Calculated properties

- intermetallic Ba2Au in #140, (100) slab, 15.7 Å film: HSE06 (remark: doubtful: it includes the strain energy of another functional's geometry) specific surface energy 0.2 J/m2
- rutile F2Mg in #136: r2SCAN+D4 average volume per atom 11 A^3/atom; vs experiment: volume 10.88 Å³/atom (diffraction)
- intermetallic Mg3Ir2CuIn3 in #189: r2SCAN+D3(BJ)-ATM average volume per atom 17 A^3/atom
- AsBaCdF in #129: WC (remark: doubtful: it includes the strain energy of another functional's geometry) formation energy from the elements -2.0 eV/atom
- Mg4Zn3 in P63/m: r2SCAN+D3(BJ)-ATM D(E) averaged from about 0.4 eV below to about 0.4 eV above EF 0.280 states/eV per atom
- In5Al3P3As5 in Pm, neutral As vacancy (site 4 of 5), 32-atom cell: r2SCAN total magnetization of the cell 0.926 μ_B, maximum local spin moment 0.094 μ_B
- Sn2Si6C7Ge in Cm: r2SCAN length of lattice vector a 22.43 Å, length of lattice vector b 3.273 Å, c-axis lattice parameter 5.751 Å
- ZrVAg in P4/nmm, Nb substituting for V, 1 in 8: r2SCAN energy of substitution 0.1 eV
- Ti3AuC (titanium gold carbide) in #221, O-for-C substitution, 1 in 8: r2SCAN (remark: doubtful) energy of substitution -3.6 eV
- intermetallic LaIrSn in #189: MACE-MPA-0 (machine-learned potential) average volume per atom 23 A^3/atom
- C3OTi4 in #65, B-for-C substitution (site 2 of 2), 1 in 12: OFR2 D(E) averaged from about 0.4 eV below to about 0.4 eV above EF 0.319 states/eV per atom
- intermetallic Ba2MgBi2 in #36, (110) slab, 14.4 Å film: MACE-MPA-0+D3(BJ) (machine-learned potential) specific surface energy 0.8 J/m2
- ReS2Se2W in #8, sheet, 2 layers: r2SCAN+D3(BJ) calculated electronic band gap 0.0 eV
- Li2MnF5 (lithium manganese fluoride) in #15: PBEsol length of lattice vector a 10.00 Å, length of lattice vector b 4.947 Å, c-axis lattice parameter 7.408 Å; vs experiment: a = 10.016, b = 4.948, c = 7.408 Å (on the paper's own axes)
- Pd2Se3 (palladium selenide) in #167, neutral Se-on-Pd antisite defect, 30-atom cell, Se-rich: LDA (remark: doubtful: it includes the strain energy of another functional's geometry) defect formation enthalpy ΔHf 0.7 eV
- AsCsMg4P2 in #123, Si-for-As substitution, 1 in 4: PBEsol energy of substitution 2.2 eV